Simulation summary

crystal & symmetry & case & observed & method & result \\
\hline
PtTe & No. 166 & biaxially strained by -0.8% in the (0001) plane & unstrained PtTe (R-3m): volume 22.65 Å³/atom (diffraction) & rVV10 & volume per atom 24.3 A^3/atom \\
Pb$_2$SnCl$_6$ & No. 166 & - & - & LDA & volume per atom 27.5 A^3/atom \\
Cd$_3$Zn$_2$SeS$_3$Te & No. 8 & - & - & Stillinger-Weber (force field) & shear modulus (VRH average) 33.44 GPa; modulus of elasticity (Hill average) 86.02 GPa; maximum phonon frequency at Γ (simulation cell) 424.8 cm-1; mixing energy relative to Cd$_3$Zn$_2$Se$_4$Te and Cd$_3$Zn$_2$S$_4$Te in the Imm2 structure 5.495 meV atom⁻¹; isotropic Poisson ratio (VRH) 0.286; longitudinal sound velocity v$_l$ (polycrystalline) 4.663 km s⁻¹ \\
ScGaN2 & Cm & - & - & DD-r²SCANH & theoretical band-gap energy 3.38 eV \\
ErCoSi & No. 129 & - & - & PBEsol & ΔH$_f$ -0.75 eV/atom \\
HfOI$_2$ & No. 8 & - & - & MACE-MPA-0+D3(BJ) (machine-learned potential) & volume per atom 23.2 A^3/atom \\
Na$_4$GaBr$_5$ & No. 87 & - & - & r2SCAN & CBM effective mass 0.43 m_e \\
CdZn$_5$O$_6$ & No. 156 & - & - & HSE06 & theoretical band-gap energy 1.72 eV \\